First-principles data

Within rev-vdW-DF2, Sn2Ge2Se2STe [Pm, No. 6] is found to have a volume of 26 Å³/atom. Cs3KAg4Ti2Te8 [Amm2, No. 38] was studied in r²SCAN, where its volume equals 36 Å³/atom. Within PET-MAD-S 1.6 (machine-learned potential), CsSrBr2Cl [Pm, No. 6] is found to have a volume of 41 Å³/atom. CdTa2O6 (cadmium metatantalate) [C2/m, No. 12] was studied in PBEsol, where its volume equals 13 Å³/atom. Within MACE-MPA-0 (machine-learned potential), Mn6ZnGaN2 [Fm-3m, No. 225] is found to have a volume of 11 Å³/atom. Bi3SbS2Te4 [Cm, No. 8] was studied in rev-vdW-DF2, where its volume equals 31 Å³/atom. When CdSeO3 (Pnma) is measured, the volume is 13.43 Å³/atom (298 K, diffraction). CdSeO3 [Pnma] was studied in SevenNet-0 (machine-learned potential), where its volume equals 14 Å³/atom. In the lab, Nb2O5 (C2/c) shows a volume of 11.91 Å³/atom (diffraction). Within r²SCAN, Nb2O5 [Cm] is found to have a volume of 13 Å³/atom.